Computed values

When Tl₃MoBr₇ [Cm, #8] is calculated with r2SCAN+U+rVV10, the n(Tl 6s) per atom summed over filled states is 1.9, the band center ε_6s − E_VBM of occupied Tl states is -4.39 eV, the n(Tl 6p) per atom summed over filled states is 0.9, the n(Mo 4d) per atom summed over filled states is 4.6, the band center ε_4d − E_VBM of occupied Mo states is -3.26 eV and the n(Br 4p) per atom summed over filled states is 5.3.
When Lu₅GaS₉ [P-1, #2] is calculated with HSE06, the calculated minimum direct band gap is 2.81 eV and the calculated band gap with SOC is 2.73 eV.
We ran r2SCAN on NbNi₂Ir [Pmmn, #59] and found that its n(Nb 4d) per atom summed over filled states is 4.3, its EF-referenced center of mass of the occupied Nb 4d partial DOS is -3.48 eV, its n(Ni 3d) per atom summed over filled states is 8.8, its EF-referenced center of mass of the occupied Ni 3d partial DOS is -2.20 eV, its n(Ir 5d) per atom summed over filled states is 8.0 and its EF-referenced center of mass of the occupied Ir 5d partial DOS is -3.69 eV.
We ran r2SCAN on Y₃InN [Pm-3m, #221] and found that its V/N is 22 A^3/atom.
When CaV2O6 [C222] is calculated with r2SCAN, the bulk modulus K is 52 GPa. When CaV2O6 (C2/m) is measured, the bulk modulus is 49.1 GPa (powder, high-pressure synchrotron X-ray diffraction).
We ran r2SCAN on Ca₅ZnGa₄ [P4/mmm, #123] and found that its average QTAIM atomic volume of Ca is 14.9 Å^3, its average QTAIM atomic volume of Zn is 32.8 Å^3 and its average QTAIM atomic volume of Ga is 33.9 Å^3.
When LiGd₂IrO₆ [P2₁/c, #14] is calculated with r2SCAN, the magnetic moment per atom is 1.2 μB per atom.
When Na2InCrS4 [P2/m] is calculated with r2SCAN, the modulus of the chromium nuclear quadrupole coupling e²Qq/h is 2.50 MHz and the highest Cr NQR frequency is 1.30 MHz.
We ran r2SCAN+rVV10 on CaSn₂Cl₆ [P2₁/c, #14] and found that its principal EFG component Vzz at the Ca site is 2.36 ×10²¹ V/m², its ηQ(Ca) is 0.28, its modulus of the calcium nuclear quadrupole coupling e²Qq/h is 2.33 MHz, its highest Ca NQR frequency is 0.496 MHz, its principal EFG component Vzz at the Sn site is -8.82 ×10²¹ V/m² and its ηQ(Sn) is 0.12.
We ran r2SCAN on NbMnNi₄ [C2/m, #12] and found that its elastic tensor component C44 is 129 GPa, its elastic tensor component C55 is 72.0 GPa, its elastic tensor component C66 is 114 GPa, its elastic tensor component C15 is 21.0 GPa, its elastic tensor component C25 is -8.8 GPa and its elastic tensor component C35 is 2.8 GPa.
When RaGdCuSe₃ [Cmcm, #63] is calculated with r2SCAN+rVV10, the magnetic moment per atom is 0.0 μB per atom.
We ran r2SCAN on BiO₂ [Pmc2₁, #26] and found that its formation energy is -1.0 eV per atom.
When CaFeZnP [P4/nmm, #129] is calculated with r2SCAN, the ρλ along the worst axis is 43.9 ×10⁻¹⁶ Ω m².
When Mg₂Au₄AlSn [R-3m, #166] is calculated with r2SCAN, the formation energy is -0.4 eV per atom.
We ran r2SCAN on Zr₃RhAl₃Si₂ [P-62m, #189] and found that its modulus of rigidity (G) is 72.8 GPa, its elastic modulus (E) is 187 GPa, its ν is 0.29, its D_calc is 5.64 g/cm3, its hydrostatic bulk modulus is 146 GPa and its AU is 0.42.
We ran r2SCAN on D03 Ta3W [Fm-3m] and found that its elastic tensor component C11 is 328 GPa, its elastic tensor component C12 is 181 GPa and its elastic tensor component C44 is 73.5 GPa.